We ran GFN1-xTB (tight binding) on ordered Ga0.75Al0.25N in Pm, monoclinic (-1.5% biaxial strain in the (001) plane) and found that its atomic volume is 12.5 A^3/atom.
When rock salt ClNa in Fm-3m, cubic is calculated with r2SCAN+rVV10, the atomic volume is 21.2 A^3/atom. Measurements on it find a volume of 21.99 Å³/atom (293 K, diffraction).
We ran PET-OMAD-S+D3(BJ) (machine-learned potential) on ordered W0.5Mo0.5S1.75Se0.25 in Pm, monoclinic (-0.8% biaxial strain in the (001) plane) and found that its atomic volume is 16.5 A^3/atom.
When Hf2ZrTiO8 in P-4m2 (+0.8% biaxial strain in the (001) plane) is calculated with DFT (LDA), the atomic volume is 13.1 A^3/atom.
We ran PET-MAD-S 1.6 (machine-learned potential) on AlIn2PbSr2 in P3m1, trigonal (+3.6% uniaxial strain along [1-100]) and found that its atomic volume is 30.2 A^3/atom.
We ran PET-OMAD-S+D3(BJ) (machine-learned potential) on cristobalite-type BPO4 in I-4 and found that its atomic volume is 10.4 A^3/atom. When it is measured, the volume is 10.38 Å³/atom (diffraction).
When Al3AsPSb in P3m1, trigonal is calculated with PET-OMat-S (machine-learned potential), the atomic volume is 24.7 A^3/atom.
We ran DFT (PBE) on ordered Ga0.5Al0.5P in Pmc21, orthorhombic and found that its atomic volume is 20.9 A^3/atom.
When Pb4S5Sn in I4/mmm, tetragonal is calculated with PET-OMAD-S (machine-learned potential), the atomic volume is 25.3 A^3/atom.
We ran DFT (PBEsol) on pre-perovskite PbTiO3 in I4/m (+1% biaxial strain in the (110) plane) and found that its atomic volume is 14.7 A^3/atom. In experiments on unstrained PbTiO3 (I4/m), the volume is 14.65 Å³/atom (293 K, diffraction).
When Cu2CoSnS4 in C2 is calculated with DFT (PBE), the atomic volume is 19.7 A^3/atom. As measured, Cu2CoSnS4 (I-42m) has a volume of 19.63 Å³/atom (diffraction).
When brunogeierite (Fe2GeO4) is calculated with SevenNet-l3i5 (machine-learned potential), the atomic volume is 11.1 A^3/atom. In experiments on it, the volume is 10.63 Å³/atom (diffraction).
When O4TaV in Cmmm, orthorhombic is calculated with DFT (PBE), the atomic volume is 11.3 A^3/atom.
When AgCu3Pt in R3m, rhombohedral is calculated with DFT (LDA), the atomic volume is 13.0 A^3/atom.
When C in Fd-3m (+0.5% biaxial strain in the (111) plane) is calculated with DFT (PBEsol), the atomic volume is 5.7 A^3/atom. In the lab, unstrained C (Fd-3m) shows a volume of 5.67 Å³/atom (313 K, diffraction).
We ran MACE-MPA-0 (machine-learned potential) on Cr2HfN3 in I4/mmm, tetragonal and found that its atomic volume is 10.1 A^3/atom.
When Ba2H6Hg in I4/mmm, tetragonal is calculated with DFT (PBEsol), the atomic volume is 14.4 A^3/atom.
When GaAl2PAs2 in Cm is calculated with SevenNet-0+D3(BJ) (machine-learned potential), the atomic volume is 21.9 A^3/atom.
We ran DFT (PBEsol) on CsHf2LuO6 in Amm2, orthorhombic (at 1.5 GPa) and found that its atomic volume is 13.9 A^3/atom.
When Mg3Zn5S8 in Pm (-2% biaxial strain in the (100) plane) is calculated with DFT (r2SCAN), the atomic volume is 20.2 A^3/atom.
We ran GFN1-xTB (tight binding) on InGa3As4 in Amm2 (+1.5% biaxial strain in the (001) plane) and found that its atomic volume is 24.6 A^3/atom.
When F12HfWZr2 in R-3m, rhombohedral (+0.75% uniaxial strain along [1-100]) is calculated with DFT (LDA), the atomic volume is 16.4 A^3/atom.
We ran AM05 on ordered In0.2Al0.8N in R-3m, rhombohedral (-2.25% biaxial strain in the (0001) plane) and found that its atomic volume is 8.9 A^3/atom.
We ran DFT (PBEsol) on rock salt ClK in Fm-3m, cubic and found that its atomic volume is 30.5 A^3/atom. As measured, it has a volume of 31.08 Å³/atom (298 K, diffraction).
When CNTi2 in R-3m, rhombohedral (+1% biaxial strain in the (0001) plane) is calculated with DFT (r2SCAN), the atomic volume is 10.0 A^3/atom.
When FeO6Sr2Ti in Fm-3m, cubic is calculated with LAK (remark: doubtful), the atomic volume is 12.0 A^3/atom.
When NiPt3Si4 in Pm, monoclinic (+1% biaxial strain in the (010) plane) is calculated with DFT (PBE), the atomic volume is 14.7 A^3/atom.
When zinc-blende CdTe in F-43m is calculated with PET-OMAD-S (machine-learned potential), the atomic volume is 34.3 A^3/atom. As measured, it has a volume of 34.01 Å³/atom (diffraction).
We ran PET-OMat-S (machine-learned potential) on H6LiNa2 in P-62m, hexagonal and found that its atomic volume is 10.0 A^3/atom.
We ran DFT (PBE) on Zr2SiGe in Pmmm (remark: doubtful) and found that its atomic volume is 18.8 A^3/atom.
We ran PET-OMAD-S (machine-learned potential) on ordered PbS0.75Te0.25 in Cm, monoclinic (P1 order with 46% unlike pairs) and found that its atomic volume is 27.8 A^3/atom.
We ran PET-MAD-S 1.6 (machine-learned potential) on dolomite-type Mg0.5Cd0.5CO3 (-1% biaxial strain in the (0001) plane) and found that its atomic volume is 10.2 A^3/atom. When unstrained Mg0.5Cd0.5CO3 (R-3) is measured, the volume is 10.30 Å³/atom (diffraction).